Computed values

Q: What does PBEsol give for orthorhombic BaPt2Cu2Au (Cccm)?
A: The formation energy from the elements is -0.32 eV atom⁻¹.

Experiment gives IrGe (Pnma) a volume of 15.37 Å³/atom (diffraction).
Q: What does PET-MAD-S 1.6 (machine-learned potential) give for hexagonal IrGe (P6_3/mmc)?
A: The mean atomic volume is 16.2 A^3/atom.

Q: What does PBEsol give for orthorhombic TaFe2Ni2Zn (Imm2) (1:1 superlattice)?
A: The polycrystalline shear modulus in the Voigt-Reuss-Hill approximation is 83.66 GPa, the VRH Young's modulus is 220.4 GPa, the max. Γ phonon freq. (computed cell) is 418.2 1/cm, the ν_H is 0.317, the polycrystalline longitudinal sound velocity is 5.345 km s⁻¹ and the v_t (polycrystal) is 2.764 km s⁻¹.

Task: estimate the r2SCAN-L result for hexagonal Fe2Co2PtNi (P6/mmm) (2:2 superlattice) (remark: doubtful: it includes the strain energy of another functional's geometry).
Answer: formation energy from the elements 0.03 eV atom⁻¹

Q: What does rSCAN give for HfSc2Cu (P4/mmm)?
A: The density of states within about 0.4 eV of the Fermi energy is 1.083 states/eV per atom.

Task: estimate the PBEsol result for trigonal Sc4InGaS2 (P-3m1) (2:2 superlattice).
Answer: formation energy from the elements -1.28 eV atom⁻¹

Q: What does r2SCAN give for monoclinic Mg3Cd3S2Te4 (Cm)?
A: The mean atomic volume is 30.4 A^3/atom.

Task: estimate the r2SCAN result for orthorhombic Sn2MoWO8 (Pmm2) (2:2 superlattice) (remark: doubtful: the cells may be in different spin or electronic states, so their differences needn't come from the stated change).
Answer: formation energy from the elements -1.84 eV atom⁻¹

Task: estimate the PBEsol result for monoclinic ScGaGeTe (P2/m) (1:1 superlattice).
Answer: mean atomic volume 22.6 A^3/atom

Task: estimate the MACE-MPA-0 (machine-learned potential) result for 2H-CuAlO2.
Answer: formation energy from the elements -2.21 eV atom⁻¹

Task: estimate the PBEsol result for tetragonal Co4Ag2AlSn (P4/mmm) (2:2 superlattice).
Answer: formation energy from the elements 0.12 eV atom⁻¹

As measured, Mn2FeGa (tetragonal Heusler (D0_22-type), I4/mmm) has a saturation moment per atom of 0.1775 μB (5 K, magnetometry).
Task: estimate the r2SCAN result for Mn2FeGa (P4/mmm) (remark: doubtful: it relaxed to a cell whose proportions differ from the given one's by over 8%).
Answer: magnetization M 2.31 μB/atom